alpha-molybdenum ditelluride
functional: rev-vdW-DF2
atomic volume: 26 Å³/atom
experimental value: volume = 24.96 Å³/atom (diffraction)

HfTiO4 in Pmn21, (100) surface, 3.9 Å film
functional: GGA-PBE
E<sub>vac</sub> − E<sub>VBM</sub>: 7.6 eV

CoFeLa<sub>2</sub>Si<sub>2</sub> in P-4m2
functional: GGA-PBEsol
remark: doubtful: the average over energy may be far from the value at the Fermi level itself, and can even change the other way
DOS near E<sub>F</sub> (about ±0.4 eV): 0.628 states/eV per atom

rock-salt strontium sulfide(001) surface in Fm-3m, 17.9 Å thick
functional: r²SCAN
remark: doubtful: it includes the strain energy of another functional's geometry
surface formation energy: 0.4 J/m^2

AlMgSc<sub>2</sub> in Fm-3m
functional: GGA-PBE
remark: doubtful: it includes the strain energy of another functional's geometry
E<sub>form</sub>: -0.3 eV/atom

CaN2 in I4/mmm, (100) surface, 10.6 Å film
functional: GGA-PBEsol
surface formation energy: 0.6 J/m^2

PbHg2Sn2S5 in I4/mmm
functional: GGA-PBEsol
E<sub>form</sub>: -0.3 eV/atom

ordered Hf<sub>0.5</sub>Zr<sub>0.5</sub>O<sub>2</sub>(010) surface in P2<sub>1</sub>/m, 5.4 Å thick
functional: HSE
calculated minimum direct band gap: 4.614 eV